Computed values

crystal & space group & case & theory & result & measured \\
\hline
Br$_{5}$Ca$_{4}$Sb & C2/m & - & HSE06 hybrid DFT & lattice constant a 18.72 Å; lattice constant b 4.377 Å; lattice constant c 8.639 Å; density 3.305 g/cm³; mean distance to the nearest neighbour 2.970 Å; β of the conventional cell 104.6 ° & - \\
Ir$_{7}$Zr & Fm$\bar{3}$m & - & r2SCAN meta-GGA & lattice constant a 7.807 Å; density 20.05 g/cm³; mean distance to the nearest neighbour 2.760 Å; shortest distance from Zr to its first shell of neighbours 2.760 Å; longest distance from Zr to its first shell of neighbours 2.760 Å & - \\
CoMn$_{2}$Sn & F$\bar{4}$3m & external pressure of 20 GPa & r2SCAN meta-GGA & lattice constant a 5.945 Å; density 9.090 g/cm³; mean distance to the nearest neighbour 2.574 Å; shortest distance from Sn to its first shell of neighbours 2.574 Å; longest distance from Sn to its first shell of neighbours 2.574 Å; change in volume -12.17 % & CoMn2Sn (F-43m) at ambient pressure: a = 6.059 Å (polycrystal, powder XRD) \\
InAlTe2 & R-3m & - & r2SCAN meta-GGA & lattice constant a 4.141 Å; density 5.730 g/cm³; mean distance to the nearest neighbour 2.968 Å & - \\